First-principles data

Task: estimate the r2SCAN+SOC result for Au₄ScSn in P6/mmm.
Answer: calculated band gap 0.00 eV

Q: What does r2SCAN give for Cu₄LaY in F4̄3m (fixed LaYRu₄ cell)?
A: The calculated band gap is 0.00 eV.

Q: What does rVV10 give for Cl₂FOP in P2₁/c (under 2 GPa)?
A: The calculated band gap is 4.76 eV.

Task: estimate the r2SCAN result for NiO2F2 in P-1 (+1.2% uniaxial strain along [010]).
Answer: calculated band gap 0.96 eV

In the lab, HgS (F-43m) shows an optical gap of 0.54 eV (film, absorption edge from transmission and reflection).
Task: estimate the r2SCAN0 result for beta-HgS in F-43m.
Answer: calculated band gap 1.19 eV

Q: What does DD-PBE0 give for CsFH₂Mg in P4/mmm?
A: The calculated band gap is 4.48 eV.

Task: estimate the PBEsol result for BaTe in P6₃/mmc.
Answer: calculated band gap 1.18 eV

Task: estimate the DD-RSH-CAM result for Se₄Sr₅Te in I4/mmm (under 1 GPa).
Answer: calculated band gap 3.42 eV

Task: estimate the DSH+SOC result for CuC2NH2Br in P-1 (+2.4% biaxial strain in the (010) plane, other dimensions held).
Answer: calculated band gap 3.62 eV

Task: estimate the HISS result for InGaSSe2 in Cc (-0.5% biaxial strain in the (010) plane).
Answer: calculated band gap 2.53 eV

Q: What does LAK give for AlO₄Sr₂ in I4/mmm?
A: The calculated band gap is 0.00 eV.

Task: estimate the HSE06 result for CuMo₄ in I4/m.
Answer: calculated band gap 0.00 eV

Task: estimate the HSE06 result for LaNNi₂P in Cmcm.
Answer: calculated band gap 0.00 eV

Task: estimate the HSE06 result for Ag₂CaSiTe₄ in I4̄2m.
Answer: calculated band gap 1.92 eV

Experimentally, unstrained BaSi2 (orthorhombic BaSi2 type, Pnma) has a band gap of 1.3 eV (300 K, indirect).
Q: What does r2SCAN give for trigonal BaSi2 in P-3m1 (+1.5% biaxial strain in the (10-10) plane, other dimensions held)?
A: The calculated band gap is 0.00 eV.

Q: What does HSE06 give for KCuF2 in R-3m?
A: The calculated band gap is 3.94 eV.